Al₃NP₂ (space group C222, #21), Si_N center, substitution level 1/4 | PBEsol | energy of substitution 3.18 eV
H₆KRb₂Sc (space group Fm3̄m, #225) | MACE-MPA-0 (machine-learned potential) | mean atomic volume 19.5 Å³ per atom
WMoC2 (space group Imm2), (100) surface, 5.8 Å film | PBE | surface energy per unit area 3.54 J/m2
tetragonal strontium titanate | SevenNet-0+D3(BJ) (machine-learned potential) | formation energy -3.28 eV per atom [experiment: SrTiO3 (perovskite, Pm-3m): formation enthalpy = -1653 kJ/mol (galvanic cell measurements)]
Al₂GaN₃ (space group Cmc2₁, #36), neutral Va_Al center (site 1 of 2), 48-atom host supercell | PBE | net spin magnetization integrated over the cell 3.001 μ_B | largest on-site spin moment 0.430 μ_B
wurtzite aluminum arsenide(112̄0) surface (space group P6₃mc, #186), 8.0 Å thick film | PBE+D3(BJ)-ATM | surface energy per unit area 0.85 J/m2
FeMnP₂(010) surface (space group Pmn2₁, #31), 10.4 Å thick film | PBEsol | surface energy per unit area 2.97 J/m2
ZnInAlO4 (space group Imma), neutral Zn-on-Al antisite, 28-atom cell | PBEsol (remark: doubtful: the moment doesn't fit the electron count, so bands are partly filled on this k-mesh) | net spin magnetization integrated over the cell 0.835 μ_B | largest on-site spin moment 0.080 μ_B
AgCo₂Cu₂ (space group C2/m, #12) | RPBE | total magnetic moment per atom 0.66 Bohr magnetons per atom
HfN₄Zr₂ (space group Imma, #74) | HSE06@PBE | theoretical band gap Eg 1.82 eV
germanium monosulfide, neutral S_Ge center in a sheet, 32-atom host supercell | r2SCAN | thickness between the outermost atoms 3.035 Å | average outward breathing displacement of the defect's nearest neighbours 0.219 Å | maximum atomic displacement in the host lattice 0.638 Å
Ga2AlP2Sb (space group P3m1), (11-20) surface, 8.1 Å film | HSE06 | VBM depth below vacuum 5.47 eV
HfSnS2Se2 (space group P2/m), sheet, 4 layers | PBE+D3(BJ) | work function φ 5.92 eV
MgZnSe2, (11-20) film, about 10 Å thick, with Te for the outermost Se | HSE06@PBE | EA 3.17 eV
zinc blende GeSi(110) surface, H-terminated 9.8 Å slab | PBEsol | EA 3.49 eV
BaScGeSi, (010) film, about 8 Å thick (on the ordered crystal's own axes), with Al for the outermost Ge | revPBE | work function φ 2.42 eV
AlBMo MAB phase, C_B center, substitution level 1/10 | r2SCAN | energy of substitution 2.62 eV
Al₂CHf₄N (space group P3̄m1, #164), neutral C_N center, supercell size: 32 atoms, reference: pure elements | PBEsol (remark: doubtful: it includes the strain energy of another functional's geometry) | defect formation energy 1.54 eV
Al₂RhRu(110) surface (space group P4/mmm, #123), 4.2 Å thick film | PW91 | theoretical band gap Eg 0.00 eV
Ga2AlN2Sb (space group Cm) | PBE | average distance d_avg from Sb to the 4 nearest atoms 2.817 Å
HfO₆PbSrTi (space group I4̄, #82) | LDA (remark: doubtful: it includes the strain energy of another functional's geometry) | enthalpy of mixing ΔH_mix from the I4/m end members Sr₂HfTiO₆ and Pb₂HfTiO₆ -0.602 meV per atom
S₃SeTiZr (space group P3m1, #156), As_S center (site 2 of 3), substitution level 1/12 | r²SCAN+D3(BJ) | energy of substitution 2.68 eV
monoclinic molybdenum ditelluride, In_Mo center (site 1 of 2), 12.5% In substitution | PBE+D3(BJ) | unit cell dimension a 6.380 Å | lattice parameter b 3.525 Å | c lattice constant 13.31 Å | mean distance between the dopant and its 8 nearest neighbours 2.973 Å | lattice volume change on a per-atom basis 2.480 %
AlBN2 (space group R3m), (11-20) surface, 4.3 Å film | PBEsol | surface energy per unit area 1.77 J/m2
chalcopyrite magnesium silicon arsenide (space group I4̄2d, #122), neutral Si_As center, 32-atom host supercell | PBE0@PBE (remark: doubtful) | theoretical width of the largest electronic gap close to EF 1.218 eV [experiment: undoped MgSiAs2 (I-42d): band gap = 1.83 eV]
carbon (space group R3̄m, #166) | rVV10 | unit cell dimension a 2.470 Å | average distance from each atom to its closest neighbor 1.426 Å
hexagonal pentatantalum trisilicide (space group P6₃/mcm, #193), Nb_Ta center (8-fold site), substitution level 1/20 | PBE | density of states within about 0.4 eV of the Fermi energy 0.614 states/eV per atom
Al₂CS(112̄0) surface (space group R3m, #160), 3.4 Å thick film | PBEsol | average distance from each atom to its closest neighbor 1.919 Å | geometric slab thickness excluding atomic radii 2.310 Å | shortest interatomic distance 1.736 Å
Ag₂Mg (space group Immm, #71), Cu_Mg center, substitution level 1/9 | LDA | energy of substitution 0.87 eV
Al₂As₅In₄Sb (space group P1, #1), Ge_Al center (site 1 of 2), substitution level 1/4 | r2SCAN | energy of substitution 1.67 eV
LaNiSi (space group I4₁md, #109) | PET-OMat-S (machine-learned potential) | formation energy -0.72 eV per atom
AsIn₈P₃Sb₄ (space group P3m1, #156) | PBEsol | density ρ 5.405 g/cc | average distance from each atom to its closest neighbor 2.633 Å | unit cell dimension a 8.778 Å | c lattice constant 7.244 Å | average distance d_avg from As to the 4 nearest atoms 2.681 Å | average distance d_avg from P to the 4 nearest atoms 2.608 Å